Computed values

orthorhombic perovskite neodymium scandate was studied in HSE06+D3 (remark: 4f levels left out), where its calculated minimum direct band gap equals 6.23 eV. In experiments on NdScO3 (Pnma), the band gap is 5.52 eV (film, ellipsometry).

zinc phosphorus trisulfide [#12] (r2SCAN+rVV10 optimized structure) was studied in G0W0 from r2SCAN, plus r2SCAN's shift by spin-orbit coupling, where its calculated minimum direct band gap equals 3.93 eV.